Simulation summary

Zr4AlSiC2 (P-6m2), on the lattice of Zr4GaSiC2 | WC | calculated energy band gap 0.00 eV
C₅H₄O₃ (No. 14), at 2 GPa | rVV10 | atomic volume 8.7 A^3/atom; vs experiment: C5H4O3 (P21/c) at ambient pressure: volume 9.97 Å³/atom (120 K, diffraction)
WZ AlAs, +2% uniaxial strain along [0001] | GFN1-xTB (tight binding) | strain energy 3.081 meV/atom | applied uniaxial stress (σ > 0 for tension) 2.274 GPa
Ru₂Co₈Ni (No. 12) | HSE06 | magnetic moment 1.75 μB/atom